Task: estimate the r2SCAN meta-GGA result for Zr$_6$NiP$_2$ [P-62m, no. 189].
Answer: volume 18.7 Å³/atom

Task: estimate the r2SCAN meta-GGA result for CaLaAg$_4$ [Imm2, no. 44].
Answer: absorption of a small sphere in water (400 to 700 nm) 31 μm²/μm³ and absorption of a small sphere in water (700 to 1350 nm) 5.1 μm²/μm³

Task: estimate the r²SCAN+U+rVV10 result for TlCaVCl$_6$ [P312, no. 149].
Answer: energy above hull 45 meV/atom, density 3.23 g/cm³ and formation energy with spin-orbit coupling -1.788 eV/atom

Q: What does r2SCAN meta-GGA give for Sc$_2$AuZn$_3$ [Fmmm, no. 69] (remark: metallic, and in good metals electrons carry most of the heat)?
A: The bulk over shear modulus is 1.86, the longitudinal sound speed is 4.65 km/s, the transverse sound speed is 2.60 km/s, the mean sound speed is 2.90 km/s, the Debye temperature is 333 K and the minimum lattice thermal conductivity is 0.82 W/(m K).

Task: estimate the r²SCAN+rVV10 result for C$_{14}$H$_6$N$_2$O$_4$ [P-1, no. 2].
Answer: formation energy -0.31 eV/atom

Q: What does r2SCAN meta-GGA give for YbBeH$_4$ [C2/c, no. 15]?
A: The resistivity times mean free path along worst axis is 264 ×10⁻¹⁶ Ω m².

Task: estimate the r2SCAN meta-GGA result for Rb$_4$CdV$_5$O$_{15}$Cl [P4, no. 75].
Answer: volume 17.9 Å³/atom
Experiment gives it a volume of 17.76 Å³/atom (diffraction).

Q: What does r²SCAN+U give for Ca$_3$Cu$_2$Ni(PO$_4$)$_4$ [P2$_1$, no. 4]?
A: The nearest neighbours (P–O) is 1.51 Å, the nearest neighbours (Cu–O) is 1.89 Å, the nearest neighbours (Ni–O) is 2.00 Å and the nearest neighbours (Ca–O) is 2.29 Å.

Task: estimate the r2SCAN meta-GGA result for YMg$_6$Zn$_6$ [Immm, no. 71].
Answer: bulk modulus 62 GPa

Q: What does r2SCAN meta-GGA give for YGeF$_7$ [P2$_1$, no. 4]?
A: The hydrostatic bulk modulus is 50.7 GPa.

Task: estimate the r²SCAN+rVV10 shifted to the HSE06 gap result for Cs$_2$K$_3$NiAs$_2$ [P6$_3$/mmc, no. 194].
Answer: computed onset above band gap 0.17 eV, onset of direct absorption at 10 per μm 1.55 eV, direct absorption at 589 nm 11 per μm and efficiency of an ideal solar cell 0.5 μm thick by direct absorption 20.3 %

Q: What does r2SCAN meta-GGA give for TaCo$_4$Cu [F-43m, no. 216]?
A: The magnetisation is 0.90 T and the spin polarisation at Fermi level is -59 %.